Computed values

compound  space group  system  theory  remark  result  experimental value
Pb3Cd2S5  C2/m  -  vdW-DF2  -  calculated largest Eg near the Fermi energy 1.002 eV; calculated E_gap (HOMO-LUMO) 1.002 eV  -
wurtzite-derived ZnSiN2  -  Br_{N} (site 1 of 2), 6.25% Br  DD-RSH-CAM  doubtful: the cells may differ in a second way, such as a distortion that only some of them made, so their differences needn't come from the stated change  calculated largest Eg near the Fermi energy 2.744 eV; calculated E_gap (HOMO-LUMO) 2.412 eV  -
YF3  P-3c1  -  DD-r²SCANH  -  calculated largest Eg near the Fermi energy 12.85 eV; calculated E_gap (HOMO-LUMO) 12.85 eV  -
wolframite-type MgMoO4  P2/c  Ti substituting for Mo, 1 in 4  MN15  doubtful  calculated largest Eg near the Fermi energy 4.319 eV  undoped MgMoO4 (C2/m): band gap 4.97 eV (single crystal, optical absorption edge)
monoclinic BaCO3  -  Ge_{C}, 1 in 8  evGW0@PBEsol  -  calculated largest Eg near the Fermi energy 5.970 eV; calculated E_gap (HOMO-LUMO) 5.970 eV  -
AlAuS2  P42/m  v_{Al}×, 32-atom cell  DFT-HSE06  -  calculated largest Eg near the Fermi energy 2.659 eV; calculated E_gap (HOMO-LUMO) 0.781 eV; total spin magnetic moment of the cell 3 Bohr magnetons; largest on-site spin moment 0.386 Bohr magnetons  -
ZnAu2F8  P21/c  -  AM05  -  calculated largest Eg near the Fermi energy 1.538 eV; calculated E_gap (HOMO-LUMO) 1.538 eV  -
Al11Ga2GeB2N16  Fmm2  -  DFT-HSE06  -  calculated largest Eg near the Fermi energy 3.383 eV; calculated E_gap (HOMO-LUMO) 0.000 eV  -
KBa2BiO5  Immm  N substituting for O (next to 1 Bi), 1 in 20  DD-RSH-CAM  -  calculated largest Eg near the Fermi energy 3.841 eV; calculated E_gap (HOMO-LUMO) 3.841 eV; total spin magnetic moment of the cell 1 Bohr magnetons; largest on-site spin moment 0.832 Bohr magnetons  -
Ni2SiO4  Fd-3m  -  RS-DDH  -  calculated largest Eg near the Fermi energy 4.275 eV; calculated E_gap (HOMO-LUMO) 4.275 eV; largest on-site spin moment 1.720 Bohr magnetons  Ni2SiO4 (Pnma): ordered moment 2.08 μB (for Ni, the larger of two sites' moments, at 2 K, by neutron diffraction, on a powder)
cubic In2Ge2O7  -  Sc_{In}, 1 in 8  DFT-PBEsol  -  calculated largest Eg near the Fermi energy 1.568 eV; calculated E_gap (HOMO-LUMO) 1.568 eV  undoped In2Ge2O7 (C2/m): band gap 4.43 eV
HfO2  Pca21  In_{Hf}, 1 in 8  DFT-r2SCAN  -  calculated largest Eg near the Fermi energy 4.710 eV; calculated E_gap (HOMO-LUMO) 0.000 eV  undoped HfO2 (phase not stated): band gap 6.07 eV